First-principles data

AlCuCo (Imma), at 12 GPa / WC / density of states N(E) averaged over approximately EF ± 0.2 eV: 0.585 states/eV per atom / spin polarisation of the electronic states near the Fermi level: -38.13 % / largest on-site spin moment: 0.842 μ_B
CdSiO3 (R-3), at 2 GPa / DFT-PBEsol (remark: doubtful: it includes the strain energy of another functional's geometry) / enthalpy difference with respect to the Pmn21 structure: -178.3 meV atom⁻¹
Ag2CoNiF7 (C2/m) / PBE+U / a-axis lattice constant: 12.95 Å / lattice parameter b: 7.410 Å / unit-cell parameter c: 7.506 Å / interaxial angle β in the conventional cell: 125.4 deg
Al2GaAs3 (I-4m2), under biaxial strain of -2% in the (001) plane / DFT-PBE / elastic strain energy: 6.698 meV atom⁻¹ / direction-averaged in-plane stress σip (positive for tension): -2.289 GPa
HfTiSi2O8 (Immm) / SevenNet-0 (machine-learned potential) / E_f: -2.88 eV/atom
MoVN2 (P-3m1), under biaxial strain of -1.2% in the (0001) plane / DFT-PBEsol / (0001) out-of-plane strain: 0.562 %
BiIn3O6 (R3), -1% biaxial strain in the (0001) plane / DFT-PBEsol / harmonic mean of the directional hole effective masses: 2.221 m0 / elastic strain energy: 2.465 meV atom⁻¹ / direction-averaged in-plane stress σip (positive for tension): -2.767 GPa
Li2MnCoAs2 (P-4m2), +2.4% biaxial strain in the (001) plane / DFT-PBE (remark: doubtful) / a-axis lattice constant: 3.908 Å / unit-cell parameter c: 6.155 Å / mass per unit volume: 4.904 g/cm^3 / average nearest-neighbour interatomic distance: 2.505 Å / min. Co–1NN distance: 2.417 Å / distance from Co to its farthest first-shell neighbor: 2.834 Å
ordered MnS0.5Te0.5 (Pm), +1.5% [100] uniaxial strain / DFT-PBEsol / lattice parameter b: 4.008 Å / unit-cell parameter c: 6.978 Å / mass per unit volume: 5.114 g/cm^3 / average nearest-neighbour interatomic distance: 2.371 Å / min. Mn–1NN distance: 2.268 Å / distance from Mn to its farthest first-shell neighbor: 2.329 Å
TiO2-B, -1% [010] uniaxial strain / PET-OMAD-S (machine-learned potential) / V/N: 11.7 Å³/atom [experiment: unstrained TiO2 (P42/mnm): volume 10.39 Å³/atom (300 K, diffraction)]
ScGeSbTe4 (Cmme) / DFT (LDA) / V/N: 29.1 Å³/atom
ordered SnHf0.5Ti0.5O3 (Fm-3m), in the unit cell of Pb2HfTiO6 / DFT-r2SCAN / electron band mass: 0.26 m0